Calculated properties

NbVSe₄ [P6̄m2] was studied in rev-vdW-DF2, where its DOS near EF (about ±0.2 eV) equals 0.698 states/eV per atom, its spin polarization near EF equals -22.02 % and its max. atomic spin moment ms equals 0.841 μ_B. Al₂Ba [P4/nmm] was studied in GGA-PBEsol (remark: doubtful), where its lattice constant c equals 7.951 angstrom. VMn2Si [Fm-3m] was studied in r²SCAN (remark: doubtful), where its elastic Debye temperature θD equals 415.8 K. Within MACE-MPA-0 (machine-learned potential), Ba₈As₄OH₂ [I4/mmm] is found to have a softest optical mode frequency at q = 0 (negative if unstable) of -105.5 cm⁻¹. TiSiC₂ [P6₃mc] ((0001) plane strained biaxially by -1%) was studied in PET-OMAD-S (machine-learned potential), where its softest optical mode frequency at q = 0 (negative if unstable) equals 100.5 cm⁻¹. Within RPBE, InLiS₂ [P3m1] (remark: doubtful: it includes the strain energy of another functional's geometry) is found to have an E_f of -0.6 eV atom⁻¹. MnAl₂ [Fm3̄m] was studied in PET-OMat-S (machine-learned potential), where its K0 equals 87 GPa. Within GGA-PBEsol, InGa2N3 [P3m1] (-1% biaxial strain in the (0001) plane) is found to have an E_strained − E_unstrained of 3.103 meV atom⁻¹ and a half-trace of the in-plane stress tensor (compression negative) of -3.467 GPa. Within GW (G0W0 from PBE), h-BN [P6₃/mmc] is found to have a calculated minimum direct band gap of 4.962 eV. As measured, BN (hexagonal (layered), P63/mmc) has a smallest direct gap of 6.42 eV (film, 300 K, photocurrent excitation spectroscopy). Y2HfGeO7 [Cm] (+1.6% uniaxial strain along [010], other dimensions held) was studied in GGA-PBEsol, where its E_strained − E_unstrained equals 1.361 meV atom⁻¹ and its uniaxial stress (+ tensile, − compressive) equals 2.170 GPa. ZnMg₂O₃ [C2/m] ((001) plane strained biaxially by -3%) was studied in GGA-PBEsol, where its longest Zn–X distance (X = first-shell neighbor) equals 2.189 angstrom and its relative change in the (001) interplanar spacing equals 2.300 %. Within PET-OMat-S (machine-learned potential), HfCe [R3̄m] is found to have a softest optical mode frequency at q = 0 (negative if unstable) of 41.20 cm⁻¹.